Computed values

trigonal CuPdAu7 (No. 149); PET-OMat-S (machine-learned potential); formation energy: -0.05 eV per atom
tetragonal Ba2Mn3As2O2 (No. 119); SOGGA; net magnetization: 0.47 μ_B/atom
tetragonal MgTi2Rh3 (No. 123); optB88-vdW; density of states within about 0.2 eV of the Fermi energy: 0.765 states/eV per atom
Sn2WMoSe8 (P3m1), on the lattice of Sn2WMoS8; r2SCAN+rVV10; average nearest-neighbor distance: 2.591 Å; mean distance d_avg of the 3 nearest atoms from the Se site: 2.592 Å
orthorhombic GaAl2Bi3 (No. 44); PBEsol; formation energy: 0.09 eV per atom
rhombohedral Co2NiGe2 (No. 160), under 8 GPa pressure; MACE-MPA-0 (machine-learned potential); cell volume per atom: 11.5 Å^3/atom
tetragonal ScGa2AlN4 (No. 115); PBEsol (remark: without LO-TO splitting); highest Γ-point phonon frequency: 745 cm^-1
Ti3AlCN (P-3m1); PET-OMAD-S (machine-learned potential); C44: 122.6 GPa; isotropic Poisson ratio (VRH): 0.209; longitudinal wave velocity of the polycrystalline aggregate: 8.321 km s⁻¹; speed of sound (shear waves, polycrystal): 5.045 km s⁻¹; elastic Debye temperature θD: 723.9 K [measured: Ti3AlCN (312 MAX phase, P63/mmc): Poisson's ratio 0.21; Ti3AlCN (alloy, P63/mmc): longitudinal speed of sound 9.092 km/s (99% dense, resonant ultrasound spectroscopy), transverse speed of sound 5.514 km/s (99% dense, resonant ultrasound spectroscopy), Debye temperature 685 K (calorimetric, low-temperature specific heat)]
rhombohedral BeCd2ZnSe4 (No. 160); HSE06; calculated energy gap: 1.92 eV
tetragonal RbMg4Sb3 (No. 123), under 4 GPa pressure; PET-MAD-S 1.6+D3(BJ) (machine-learned potential); lowest Γ-point phonon frequency excluding acoustic modes (imaginary reported as negative): 70.41 cm^-1
monoclinic HfTi3Ru2Pt2Sb4 (No. 5); PBEsol; cell volume per atom: 19.4 Å^3/atom
monoclinic YTaO4 (No. 12); PBEsol (remark: doubtful: two programs disagree under PBEsol); reciprocal of the direction-averaged inverse hole effective mass: 7.887 m₀
B3PAsSb (P3m1), -0.8% uniaxial strain along [0001]; PBEsol on HSE06 bands with spin–orbit coupling; isotropic average of the electron mobility at room temperature: 813.5 cm²/Vs; electron mobility μe in the loading direction at room temperature: 722.6 cm²/Vs; mean transverse electron mobility (⊥ to the loading axis, 300 K): 859.0 cm²/Vs; 300 K hole mobility μp, avg. over crystal directions: 2266 cm²/Vs; longitudinal hole mobility μh (along the stress, T = 300 K): 817.2 cm²/Vs; average μh normal to the stress axis at room temperature: 2991 cm²/Vs
cubic ZrZnCuIn (No. 216); HSE03; bulk elastic modulus: 106 GPa
rhombohedral Ba2CuZn (No. 160); LDA; cell volume per atom: 32.7 Å^3/atom
cubic Ta2CrCu (No. 225); PBEsol; calculated energy gap: 0.00 eV
tetragonal Ba2MgTe2I2 (No. 139); r2SCAN (remark: without LO-TO splitting); highest Γ-point phonon frequency: 249 cm^-1
orthorhombic Rb2PbSb2 (No. 72); vdW-DF-C09 (remark: without LO-TO splitting); highest Γ-point phonon frequency: 150 cm^-1
tetragonal Sm2ZnAl (No. 123); HSE06; cell volume per atom: 24.8 Å^3/atom
hexagonal Cd2PdCuP2 (No. 187); PBEsol; lowest Γ-point phonon frequency excluding acoustic modes (imaginary reported as negative): -81.76 cm^-1
cubic YTiPtPd (No. 216); PBEsol (remark: without LO-TO splitting); highest Γ-point phonon frequency: 201 cm^-1
triclinic Tl2SiSe3 (No. 2), -0.8% biaxial strain parallel to (001); PBEsol; strain energy: 0.466 meV/atom; half-trace of the in-plane stress tensor (compression negative): -0.307 GPa
orthorhombic Ag5Ge (No. 38); PBEsol; a-axis lattice constant: 4.678 Å; c-axis length: 4.989 Å; theoretical density: 10.14 g/cm3; average nearest-neighbor distance: 2.849 Å; average bond length from Ge to its 12 closest atoms: 2.865 Å
trigonal B4N3As (No. 156); BLYP; cell volume per atom: 8.0 Å^3/atom